DFT results

Task: estimate the r2SCAN result for 7M-calcium pyrotantalate (crystal structure from r2SCAN with D4 dispersion) (remark: of the electrons alone, at long wavelengths).
Answer: n 2.07 and Δn 0.0117

Task: estimate the r2SCAN result for LiMgVO$_{4}$ (Cmcm, no. 63) (remark: of the electrons alone, at long wavelengths).
Answer: n 1.85 and Δn 0.0211

Experiment gives Ca4GdO(BO3)3 (Cm) a size of the birefringence of 0.033 (single crystal, at 1064 nm).
Task: estimate the BLYP result for gadolinium calcium oxyborate (Cm, no. 8) (remark: of the electrons alone, at long wavelengths).
Answer: n 1.78 and Δn 0.0352

When KBr (Fm-3m) is measured, the refractive index is 1.53.
Task: estimate the PBE0 result for B1 potassium bromide (remark: of the electrons alone, at long wavelengths).
Answer: n 1.55 and Δn 0.000

Task: estimate the HSE06 result for CaCuP$_{2}$O$_{7}$ (P2$_{1}$/c, no. 14) (r2SCAN+rVV10 optimized structure) (remark: on the structure from r²SCAN+rVV10, of the electrons alone, at long wavelengths).
Answer: n 1.69 and Δn 0.0586

Q: What does revPBE give for HgIn2Te4 (I-42m) (remark: of the electrons alone, at long wavelengths)?
A: The n is 3.28 and the Δn is 0.0580.

Q: What does PBEsol give for copper(I) azide (I4$_{1}$/a, no. 88) (remark: of the electrons alone, at long wavelengths)?
A: The n is 2.34 and the Δn is 1.12.

Measurements on CaF2 (Fm-3m) find a refractive index of 1.434 (at 589 nm). Measurements on CaF2 (Fm-3m) find a size of the birefringence of 0.0025 (evaporated film, from columnar microstructure, optic axis normal to film).
Task: estimate the r2SCAN result for calcium fluoride (Fm$\bar{3}$m, no. 225) (r2SCAN+rVV10 optimized structure) (remark: of the electrons alone, at long wavelengths).
Answer: n 1.48 and Δn 0.000